Computed values

tetragonal CoSbTi in #129 by HISS+SOC (remark: without LO-TO splitting) → highest optical phonon frequency at Γ 288 cm-1 [measured: CoSbTi (half-Heusler, F-43m): highest zone-centre phonon = 264 cm⁻¹ (300 K, Raman spectroscopy)]
BaCaBiTaO6 in Cm by r²SCAN (remark: without LO-TO splitting) → highest optical phonon frequency at Γ 761 cm-1
1T-NbSe2 in #164, +0.75% uniaxial strain along [1-100] by rVV10 (remark: without LO-TO splitting) → highest optical phonon frequency at Γ 287 cm-1
Hg2AsI2 in P-1, at 4 GPa by PET-MAD-S 1.6+D3(BJ) (machine-learned potential) (remark: without LO-TO splitting) → highest optical phonon frequency at Γ 258 cm-1
tetragonal CuIn2PSe2 in #119, at 4 GPa by PET-OMAD-S (machine-learned potential) (remark: without LO-TO splitting) → highest optical phonon frequency at Γ 333 cm-1
monoclinic Br2CdFTl in #11, +0.5% biaxial strain in the (001) plane by r2SCAN+rVV10 (remark: without LO-TO splitting) → highest optical phonon frequency at Γ 333 cm-1
HfTiSi2C4 in P3m1 by PET-MAD-S 1.6+D3(BJ) (machine-learned potential) (remark: without LO-TO splitting) → highest optical phonon frequency at Γ 856 cm-1
cubic CuInNbNi in #216 by BLYP (remark: without LO-TO splitting) → highest optical phonon frequency at Γ 172 cm-1
WIn2SbO8 in Cmmm by GGA-PBEsol (remark: without LO-TO splitting) → highest optical phonon frequency at Γ 792 cm-1
trigonal OSeZn2 in #156, at 1 GPa by MACE-MPA-0 (machine-learned potential) (remark: without LO-TO splitting) → highest optical phonon frequency at Γ 436 cm-1
CdSe in Fm-3m, +2.4% biaxial strain in the (110) plane, other dimensions held by PET-MAD-S 1.6 (machine-learned potential) (remark: without LO-TO splitting) → highest optical phonon frequency at Γ 84 cm-1 [measured: unstrained CdSe (P63mc): zone-centre TO phonon = 20.6 meV, or 166 cm⁻¹ (300 K)]
In6P3AsSb2 in P3m1 by r²SCAN (remark: without LO-TO splitting) → highest optical phonon frequency at Γ 318 cm-1
orthorhombic Cd3S2Se2Sn in #65 by HSE (remark: without LO-TO splitting) → highest optical phonon frequency at Γ 218 cm-1
hexagonal LaSiZn in #187, +3% biaxial strain in the (0001) plane, other dimensions held by r²SCAN (remark: without LO-TO splitting) → highest optical phonon frequency at Γ 276 cm-1
monoclinic Au2CsRbSe4Te2 in #5, -0.5% uniaxial strain along [100] by GGA-PBEsol (remark: without LO-TO splitting) → highest optical phonon frequency at Γ 231 cm-1
tetragonal AgCuSn4 in #123 by DFT-LDA (remark: without LO-TO splitting) → highest optical phonon frequency at Γ 151 cm-1